## zinc-blende CdTe (F-43m)
r2SCAN+rVV10 results
average volume per atom: 35 Å³/atom
experiment: volume = 34.01 Å³/atom (diffraction)

## ordered ZnSiSb0.5As1.5 (C2)
HSE06 results
computed direct band gap: 1.38 eV

## Sr2MnRuO6 (I4/m), double counting: following, bands: pbesol, kelvin: 300
PBEsol+DMFT at 300 K, paramagnetic, with an assumed rate for phonons results
DMFT resistivity in the paramagnetic state at 300 K: 2289 μΩ-cm

## SrBiMn2O6 (I4mm), (211) surface
r2SCAN+rVV10 results
surface energy σ: 1.4 J m-2

## GdCo3B2(0001) surface (P6/mmm)
r2SCAN results
surface energy σ: 2.3 J m-2

## Y3Ni4Ga4 (Immm)
r2SCAN results
magnetic moment: 0.0 μB per atom

## RhBO3 (R-3c)
r2SCAN results
lattice thermal conductivity along the most conductive direction at 300 K (BTE, r2SCAN): 65.61 W m-1 K-1
increase in κ_L from natural abundance to isotopically pure at 300 K in r2SCAN: 0.5 %

## POBr3 (Pnma), (120) surface
r2SCAN+rVV10 results
surface energy σ: 0.1 J m-2

## Ti2CdC (P63/mmc), wavelength: 555, thickness: 200
PBEsol results
minimum principal-axis plasma energy ħω_p,min: 2.16 eV
second-highest principal plasma energy divided by the highest: 1
optical reflectivity at a wavelength of 555 nm: 41 %
plasmonic quality factor −ε_1/ε_2 at 555 nm: 0.00
L* value: 71
redness (a*): -1

## LiSbO3 (lithium antimonate) (R-3)
PBEsol, with HSE06's band energies results
weighted hole mobility μ(m*_DOS/m_e)^(3/2): 69 cm²/Vs
μ_h ⊥ c (tetragonal, trigonal or hexagonal): 1 cm²/Vs

## Cu2MgSnTe4 (I-42m)
r2SCAN+rVV10 results
κ_lat along the a axis at 300 K from the phonon Boltzmann equation in r2SCAN: 6.54 W m-1 K-1
BTE-calculated b-direction phonon thermal conductivity κ_ph at 300 K in r2SCAN: 6.54 W m-1 K-1
lattice thermal conductivity along the c axis at 300 K (BTE, r2SCAN): 5.23 W m-1 K-1
phonon mean free path at 50% cumulative lattice thermal conductivity at 300 K (BTE, r2SCAN): 113.7 nm
κ_L (avg., isotopically pure, 300 K, r2SCAN-BTE): 6.20 W m-1 K-1
four-phonon (4ph) share of scattering among the phonons responsible for heat transport at 300 K from the Peierls–Boltzmann equation in r2SCAN: 18.1 %

## Mn2Fe5Al (I4/mmm), wavelength: 633, thickness: 10
r2SCAN results
minimum principal-axis plasma energy ħω_p,min: 2.17 eV
second-highest principal plasma energy divided by the highest: 1
optical reflectivity at a wavelength of 633 nm: 65 %
plasmonic quality factor −ε_1/ε_2 at 633 nm: 0.20
L* value: 84
redness (a*): -1